Simulation summary

compound, space group, case, method, result, experiment
C1 W2, Pbcn, -, DFT (PBE), density of states within about 0.4 eV of the Fermi level 0.492 states/eV per atom, -
Ge1 Hf3 O8, Cm, -, DFT (PBE), formation energy -2.9 eV/atom, -
Al1 Ga2 N4 Y1, Pm, "+1.6% uniaxial strain along [100], other dimensions held", revTPSS, computed smallest direct gap 1.807 eV, -
Hf1 N1 Si1 Ti1, R3m, -, PET-MAD-S 1.6 (machine-learned potential), volume 14 Å³/atom, -
Hf1 Se2, I-42d, -, DFT (PBEsol), computed smallest direct gap 2.200 eV, "Hf1 Se2 (1T, P-3m1): smallest direct gap = 2.02 eV (reflectivity)"
Br8 Hf1 Zr1, P2, -, DFT-LDA, computed band gap 2.7 eV, -
ZnCNi3, Pm-3m, -, DFT (PBEsol), density of states within about 0.2 eV of the Fermi level 0.817 states/eV per atom, -
Ge1 O8 Ti3, Pm, "+2% uniaxial strain along [010], other dimensions held", DFT (PBEsol), mean distance to the nearest neighbour 1.824 Å; shortest distance from Ge to its first shell of neighbours 1.754 Å; longest distance from Ge to its first shell of neighbours 1.945 Å, -
O2 Sb1 Tl1, P4mm, -0.75% biaxial strain in the (001) plane, PBE+D3(BJ), lowest optical phonon at the zone centre (negative if imaginary) 79.52 cm⁻¹; mean electronic relative permittivity 7.338; long-wavelength refractive index (mean over directions) 2.709, -
Mg1 S3 Se1 Zn3, R3m, -, PBE+D3(BJ), hole mass (harmonic mean over directions) 0.387 m_e, -
Cs1 La1 Te2, R-3m, -, MACE-MPA-0+D3(BJ) (machine-learned potential), lowest optical phonon at the zone centre (negative if imaginary) 50.93 cm⁻¹, -
ScMnBO4, Pmc21, -, r2SCAN meta-GGA, largest spin moment on one atom 4.550 μB, -